Computed values

According to DFT (r2SCAN), a (21-32)-oriented Zr5Al3N surface in P63/mcm has a work function of 3.5 eV.
According to r2SCAN+rVV10, Mg4VO5 in C2/m has a density-of-states mass of the electrons of 0.38 mₑ, a density-of-states mass of the holes of 12.72 mₑ, an electrons' least distance to the next band, among the states near their edge of 0.93 eV, an electron mass in the lightest direction of 0.39 mₑ, an electron mass in the heaviest direction of 0.39 mₑ and a distance from the electrons' edge to the other spin's of 0.00 eV.
At the BEEF-vdW, on RPBE's structures level, a (100)-oriented TaIr surface in Pmma shows an adsorption energy of H by BEEF-vdW of -0.73 eV.
According to DFT (r2SCAN), a (001)-oriented ReCd11As24 surface in C222 (remark: may be polar) has a surface energy of 0.5 J/m².
According to hybrid DFT (HSE06), Gd12BiTa3O28 in C2/m has a calculated band gap with spin-orbit coupling of 3.72 eV.
According to DFT (r2SCAN), Sr3GaP3 in Cmce has a bulk modulus of 51 GPa.
At the r2SCAN+rVV10 level, a (100)-oriented AgSbTe surface in C2/m shows a work function of 4.6 eV.
According to DFT (r2SCAN), ErMnSi in Pnma (remark: 4f moments left out) has a largest atomic moment of 3.56 μB, a magnetisation of 0.00 T, a size of the spin polarisation at Fermi level of 0.00 % and a lead of parallel spins over the best other order of -129 meV per magnetic atom.
At the DFT (PBEsol) level, Y4BiTe3 in I4/mmm shows a formation energy of -1.3 eV per atom.
According to DFT (r2SCAN), a (001)-oriented beta-K2SO4-type Rb2MoO4 surface has a surface energy of 0.2 J/m².
According to DFT (r2SCAN), a (013)-oriented TaW3B4 surface in Pmm2 has a surface energy of 2.8 J/m².
According to DFT (r2SCAN), ZnTi6N4 in Cmcm has a formation energy of -1.5 eV per atom.
At the RPBE level, a (001)-oriented MnSn2 surface in I4/mcm (slab: large) shows an adsorption energy of O by RPBE of 0.146 eV.
At the DFT (r2SCAN) level, YScV2O8 in I-4m2 shows a formation energy of -3.2 eV per atom.
At the a hybrid's calculation of manganese's light (HSE06 ΔSCF on r2SCAN+U's structure, scaled to measurement) level, TlCaF3 in R3m shows an energy of Mn²⁺'s emission of 2.217 eV.
According to DFT (r2SCAN), a (20-1)-oriented Mn5Ga6 surface in C2/m has a surface energy of 1.2 J/m².
At the DFT (r2SCAN) level, a (121)-oriented La3Cu4Sn4 surface in Immm shows a work function of 3.6 eV.
At the DFT (r2SCAN) level, La5Ru2 in C2/c shows a magnetic moment of 0.0 μB per atom.
According to DFT (r2SCAN), a (100)-oriented La3AgN surface in Pnma has a work function of 2.4 eV.
According to DFT (r2SCAN), the (112) surface of V5Si3 in I4/mcm has a work function of 4.0 eV.
At the r2SCAN+rVV10 level, Y6CrGe2S14 in P1 shows a volume of 21 Å³ per atom.
According to r2SCAN+rVV10, Bi7CuSb24Se48 in Cm has a density of 6.05 g/cm³, an energy above competing phases of 34 meV/atom, a cohesive energy of 3.02 eV/atom and a states at Fermi level of 0.17 per eV per atom.
According to DFT (r2SCAN), a (121)-oriented Cu3Mo2O9 surface in P-1 has an adsorption energy of H2O by r2SCAN of -0.86 eV, an adsorption energy of NH3 by r2SCAN of -1.25 eV and an adsorption energy of H2O less that of NH3 by r2SCAN of 0.393 eV.
At the DFT (r2SCAN) level, LaCuSi in P63/mmc shows a formation energy of -0.7 eV per atom.